{"formula": "AlGaAs2O8", "sg": "I-4m2, No. 119", "xc": "LDA", "harmonic mean of the directional hole effective masses [m_e]": 1.671}
{"formula": "Ga2AlSb3", "sg": "P3m1, No. 156", "xc": "r2SCAN0", "computed band gap Eg [eV]": 1.7}
{"formula": "Cu3Al2GaS6", "sg": "C2/m, No. 12", "xc": "PET-OMAD-S (machine-learned potential)", "VRH shear modulus G [GPa]": 20.16, "modulus of elasticity (Hill average) [GPa]": 55.67, "Γ-point frequency of the computational cell's topmost phonon branch [cm^-1]": 461.1, "mixing enthalpy with respect to R-3m CuGaS2 and R-3m CuAlS2 [meV atom⁻¹]": 1.159, "Hill-averaged Poisson ratio": 0.381, "longitudinal sound velocity vl (polycrystalline) [km/s]": 5.252}
{"formula": "ordered Mo1.5W0.5N", "sg": "Pmm2, No. 25", "case": "uniaxial strain ε = +1% along [001]", "xc": "r²SCAN", "lattice parameter a [angstrom]": 2.865, "b-axis length [angstrom]": 4.184, "cell length c [angstrom]": 6.024, "density ρ [g/cm^3]": 11.49, "average nearest-neighbor distance [angstrom]": 2.118, "shortest center-to-vertex distance in the N coordination polyhedron [angstrom]": 2.108}
{"formula": "ordered InP0.75Sb0.25", "sg": "P-43m, No. 215", "xc": "HSE", "computed minimum direct band gap [eV]": 0.683}
{"formula": "WMo2Cr", "sg": "P4mm, No. 99", "xc": "LDA", "DOS within ~0.4 eV of EF [states/eV per atom]": 0.686}
{"formula": "Rh3Cu6InSn2", "sg": "C2/m", "case": "+3% shear strain between [010] and [100]", "xc": "r²SCAN", "softest optical mode frequency at q = 0 (negative if unstable) [cm^-1]": 71.44}
{"formula": "Co2PdNi3As3", "sg": "Amm2, No. 38", "xc": "r²SCAN", "DOS within ~0.4 eV of EF [states/eV per atom]": 0.412, "Γ-point frequency of the computational cell's topmost phonon branch [cm^-1]": 310.6, "mixing enthalpy with respect to P-62m CoNiAs and P-62m PdNiAs [meV atom⁻¹]": -5.721}
{"formula": "ScGaAl2N4", "sg": "P-42m, No. 111", "case": "(001) biaxial strain, ε = +1%", "xc": "DD-PBE0", "computed minimum direct band gap [eV]": 4.676}
{"formula": "HfTaNb2N4", "sg": "P4mm", "xc": "PET-OMat-S (machine-learned potential)", "E_f [eV/atom]": -1.2}
{"formula": "Fr2MgZnI6", "sg": "P-3m1, No. 164", "xc": "GGA-PBEsol", "electron band mass [m_e]": 0.56}
{"formula": "FeAs2O", "sg": "Pmc2_1, No. 26", "case": "uniaxial strain ε = -3.6% along [100]", "xc": "M08-HX", "magnetic moment per atom [Bohr magnetons per atom]": 0.0}
{"formula": "RhPt2Zn", "sg": "Cmmm, No. 65", "xc": "LDA", "bulk modulus B [GPa]": 268}
{"formula": "MgZnSnO4", "sg": "Imma, No. 74", "xc": "r2SCAN+D3(BJ)", "remark": "doubtful: it includes the strain energy of another functional's geometry", "E_f [eV/atom]": -2.2}
{"formula": "KBrF2", "sg": "P63/mmc", "xc": "BLYP", "harmonic mean of the directional hole effective masses [m_e]": 2.610, "VRH shear modulus G [GPa]": 3.46, "modulus of elasticity (Hill average) [GPa]": 9.75, "c11 [GPa]": 23.18, "c12 [GPa]": 11.20}
{"formula": "L12 NbRh3", "case": "(111) biaxial strain, ε = -1%", "xc": "r2SCAN+SOC", "V/N [Å³ per atom]": 14, "experiment": "unstrained NbRh3 (Pm-3m): volume = 14.43 Å³/atom (diffraction)"}
{"formula": "HfSiS4", "sg": "I4_1/amd, No. 141", "xc": "HSE", "V/N [Å³ per atom]": 21}
{"formula": "InGa3Al2N6", "sg": "C222, No. 21", "xc": "GGA-PBEsol", "remark": "without LO-TO splitting", "highest phonon wavenumber at q = 0 (without LO–TO splitting) [cm^-1]": 709}
{"formula": "Y2AuCuGe2", "sg": "P3m1, No. 156", "xc": "GGA-PBEsol", "V/N [Å³ per atom]": 19}
{"formula": "ScPO4", "sg": "Cmmm, No. 65", "xc": "GGA-PBEsol", "remark": "doubtful: two programs disagree under PBEsol", "E_f [eV/atom]": -2.6}
{"formula": "ZrAuGa2", "sg": "P4/mmm, No. 123", "xc": "TM", "remark": "doubtful", "average band velocity magnitude at EF [10⁵ m/s]": 6.445}
{"formula": "V4ZnC2P", "sg": "P-6m2, No. 187", "xc": "GGA-PBEsol", "DOS within ~0.2 eV of EF [states/eV per atom]": 0.442, "VRH shear modulus G [GPa]": 131.8, "modulus of elasticity (Hill average) [GPa]": 322.7, "c11 [GPa]": 371.3, "c12 [GPa]": 87.56, "c13 [GPa]": 130.8}
{"formula": "Ti4WIr3", "sg": "I4/mmm", "xc": "GGA-PBEsol", "V/N [Å³ per atom]": 15}
{"formula": "Ag2HgGeTe3S", "sg": "Cm, No. 8", "xc": "GGA-PBEsol", "Γ-point frequency of the computational cell's topmost phonon branch [cm^-1]": 329.7, "mixing enthalpy with respect to I-42m Ag2HgGeS4 and I-42m Ag2HgGeTe4 [meV atom⁻¹]": 10.72}